Computed values

According to PET-MAD-S 1.6 (machine-learned potential), tetragonal ordered Zr0.5Ti0.5NbSi in P4mm (remark: without LO-TO splitting) has an ω_max(Γ) of 375 1/cm.
According to hybrid DFT (HSE06), rhombohedral Na4RaP2 in R-3m (under uniaxial strain of -3% in the [1-100] direction) (remark: without LO-TO splitting) has an ω_max(Γ) of 260 1/cm.
According to MACE-MPA-0 (machine-learned potential), rhombohedral NaSbSe2 in R-3m (remark: without LO-TO splitting) has an ω_max(Γ) of 194 1/cm.
According to hybrid DFT (HSE06), Mg2GaSi in Amm2 (-0.75% uniaxial strain along [100]) (remark: without LO-TO splitting) has an ω_max(Γ) of 344 1/cm.
At the DFT-PBEsol level, tetragonal ordered Cd0.5Zn0.5S0.5Se0.5 in P-4m2 (lattice fixed to that of MgZnSSe) (remark: without LO-TO splitting) shows an ω_max(Γ) of 310 1/cm.
At the DFT (r2SCAN) level, B8 baria (under biaxial strain of -1% in the (10-10) plane) (remark: without LO-TO splitting) shows an ω_max(Γ) of 438 1/cm. In the lab, unstrained BaO (Fm-3m) shows a highest zone-centre phonon of 146 cm⁻¹ (infrared TO mode).
According to hybrid DFT (HSE06), BaInPdCd in R3m (remark: without LO-TO splitting) has an ω_max(Γ) of 147 1/cm.
At the DFT-PBEsol level, rhombohedral ordered Mg0.4Hg0.6Se0.6Te0.4 in R3m (remark: without LO-TO splitting) shows an ω_max(Γ) of 300 1/cm.
According to DFT (r2SCAN), monoclinic Ca4Cu3AuGa2 in Cm (under biaxial strain of +1% in the (001) plane) (remark: without LO-TO splitting) has an ω_max(Γ) of 206 1/cm.
At the PET-OMAD-S (machine-learned potential) level, tetragonal Zr7Au in P4/mmm (remark: doubtful: it relaxed to a cell whose proportions differ from the given one's by over 8%; without LO-TO splitting) shows an ω_max(Γ) of 185 1/cm.
At the DFT-PBEsol level, B5N2P2As in R3m (remark: without LO-TO splitting) shows an ω_max(Γ) of 1088 1/cm.
At the HISS level, cubic YLi4Ag in F-43m (remark: without LO-TO splitting) shows an ω_max(Γ) of 512 1/cm.
At the SevenNet-l3i5 (machine-learned potential) level, hexagonal FePd5 in P-62m (remark: without LO-TO splitting) shows an ω_max(Γ) of 204 1/cm.
At the DFT-PBEsol level, monoclinic Ba2CuNiO4 in C2/m (remark: without LO-TO splitting) shows an ω_max(Γ) of 565 1/cm.
According to DFT-PBEsol, orthorhombic Hf4Nb4MgIn in Cmmm (remark: without LO-TO splitting) has an ω_max(Γ) of 254 1/cm.
At the DFT-PBEsol level, NbRhIr2 in P4/mmm (remark: without LO-TO splitting) shows an ω_max(Γ) of 207 1/cm.
According to DFT (r2SCAN), ferroelectric LiNbO3 in R3c (-2% biaxial strain in the (0001) plane) (remark: without LO-TO splitting) has an ω_max(Γ) of 897 1/cm. As measured, unstrained LiNbO3 (R-3) has a highest zone-centre phonon of 738 cm⁻¹ (powder, Raman scattering).
At the hybrid DFT (HSE06) level, BeMn3O6 in R3 (remark: without LO-TO splitting) shows an ω_max(Γ) of 869 1/cm.
According to PET-OMAD-S (machine-learned potential), trigonal Ni2Ga2Al in P-3m1 (under biaxial strain of +1% in the (0001) plane) (remark: without LO-TO splitting) has an ω_max(Γ) of 340 1/cm.
At the DFT (r2SCAN) level, orthorhombic Li2PbGeSe2S2 in Fmm2 (remark: without LO-TO splitting) shows an ω_max(Γ) of 385 1/cm.
At the DFT (r2SCAN) level, cubic Pt7Cu in Fm-3m (remark: without LO-TO splitting) shows an ω_max(Γ) of 207 1/cm.
According to GFN1-xTB (tight binding), rhombohedral B4PAs2Sb in R3m (under biaxial strain of +0.5% in the (11-20) plane) (remark: without LO-TO splitting) has an ω_max(Γ) of 758 1/cm.
According to DFT (r2SCAN), monoclinic ordered Ge0.125Si0.875 in Cm (under biaxial strain of -0.8% in the (001) plane) (remark: without LO-TO splitting) has an ω_max(Γ) of 517 1/cm.
At the hybrid DFT (HSE06) level, ZrIn2Si in I4/mmm (remark: without LO-TO splitting) shows an ω_max(Γ) of 237 1/cm.